Calculated properties

compound  symmetry  case  theory  remark  result  experiment
Co1 Mn2 Pd1  P4/mmm, No. 123  -  PBE  -  electronic DOS in a window of about ±0.2 eV centered on the Fermi energy 0.483 states/eV per atom; average Fermi velocity 3.200 10⁵ m/s; spin polarization near EF 68.83 %; largest atomic spin magnetic moment 3.434 Bohr magnetons  -
Ge3 Ni5  C2/c, No. 15  -  PBEsol  -  a-axis length 10.69 Å; cell length b 6.655 Å; cell length c 6.286 Å; mass density 8.850 g cm⁻³; ⟨dNN⟩ 2.359 Å; angle β between the conventional lattice vectors a and c 120.9 degrees  -
Cu1 Zn4  C2/m, No. 12  +1% uniaxial strain along [100]  PBE  -  a-axis length 16.81 Å; cell length b 2.732 Å; cell length c 6.412 Å; mass density 7.661 g cm⁻³; ⟨dNN⟩ 2.617 Å; minimum first-shell coordination distance d_min of Cu 2.591 Å  -
Ba2PbNb3O9  P4/mmm  at 5 GPa  PBE  doubtful  electronic DOS in a window of about ±0.4 eV centered on the Fermi energy 0.274 states/eV per atom  -
N1 Sc1  F-43m, No. 216  on the lattice of GaN  MACE-MPA-0 (machine-learned potential)  without LO-TO splitting  top zone-centre optical mode 677 1/cm  N1 Sc1 (Fm-3m): highest zone-centre phonon = 340.7 cm⁻¹ (film, spectroscopic ellipsometry)
WVSn2S8  C2/m  -  r2SCAN  -  atomic volume 22.2 Å^3/atom  -
PdNi3Ge4  Pm  -2.4% uniaxial strain along [100]  PBE  -  a-axis length 5.374 Å; cell length b 3.560 Å; cell length c 6.016 Å; mass density 8.266 g cm⁻³; ⟨dNN⟩ 2.390 Å; minimum first-shell coordination distance d_min of Ni 2.326 Å  -
Hg3Zn2Se2Te3  R3m  -2.4% uniaxial strain along [11-20]  PBE  -  atomic volume 31.1 Å^3/atom  -
GeSSe  -  sheet, +2.4% uniaxial strain in its plane, at right angles to a shortest lattice vector  r2SCAN  doubtful  CBM depth below vacuum 5.69 eV  -
A15 Cr3Ge  -  -  PBE  -  mass density 7.894 g cm⁻³; ⟨dNN⟩ 2.358 Å; a-axis length 4.582 Å; mean Cr-site bond distance (CN = 14) 2.662 Å  density = 7.28 g/cm³ (cubic), a = 4.623 Å (β-W type)
Mn3 N1 Sn1  R-3m, No. 166  +1.5% biaxial strain in the (0001) plane  PET-OMat-S (machine-learned potential)  -  atomic volume 12.5 Å^3/atom  -
Zr4TaC5  I4/mmm  -  LDA  -  atomic volume 12.2 Å^3/atom  -
CsPbBr2Cl  P4/mmm  -2% biaxial strain in the (110) plane  PET-MAD-S 1.6 (machine-learned potential)  -  atomic volume 39.2 Å^3/atom  -
Ga1 Sb1 Sn2 Y2  Amm2, No. 38  -  PET-OMAD-S (machine-learned potential)  -  incompressibility 64 GPa  -
Cd2 Mn1 O4  Fmmm, No. 69  at 5 GPa  PBEsol  -  a-axis length 5.108 Å; cell length b 5.109 Å; cell length c 11.73 Å; mass density 7.460 g cm⁻³; ⟨dNN⟩ 1.945 Å; minimum first-shell coordination distance d_min of O 1.806 Å  -
Co1 Mn2 Ni1  Fm-3m, No. 225  at 6 GPa  LDA  -  magnetization M 1.91 μB/atom  -
Mo1 S2 Se2 Ta1  P-6m2, No. 187  +2.4% biaxial strain in the (0001) plane  LDA  -  electronic DOS in a window of about ±0.2 eV centered on the Fermi energy 0.436 states/eV per atom; E(ε) − E(0) 15.87 meV/atom; mean in-plane stress σ∥ (positive = tensile) 5.563 GPa  -
In4Al2NSb5  P3m1  -  PBEsol  -  atomic volume 29.3 Å^3/atom  -
ordered Ge0.25Si0.75  Pmc21, No. 26  -  r2SCAN  -  a-axis length 3.867 Å; cell length b 6.693 Å; cell length c 6.392 Å; mass density 3.150 g cm⁻³; ⟨dNN⟩ 2.361 Å; minimum first-shell coordination distance d_min of Ge 2.391 Å  -
Pb2O3  P21/c  -  PET-MAD-S 1.6 (machine-learned potential)  -  atomic volume 15.7 Å^3/atom  volume = 15.28 Å³/atom (diffraction)
ordered Mo0.5W0.5O3  P4mm, No. 99  -  PBEsol  -  atomic volume 13.9 Å^3/atom  -
cubic Ag2O  -  -1.6% biaxial strain in the (001) plane  PBE  -  atomic volume 18.6 Å^3/atom  unstrained Ag2O (Pn-3m): volume = 17.50 Å³/atom (diffraction)
Al1 Ba1 H1 Si1  P3m1, No. 156  -2.4% biaxial strain in the (0001) plane, other dimensions held  PBEsol  without LO-TO splitting  top zone-centre optical mode 1253 1/cm  -
Al5 B1 N6  P3m1, No. 156  -  HSEsol  -  theoretical minimum direct band gap 5.465 eV  -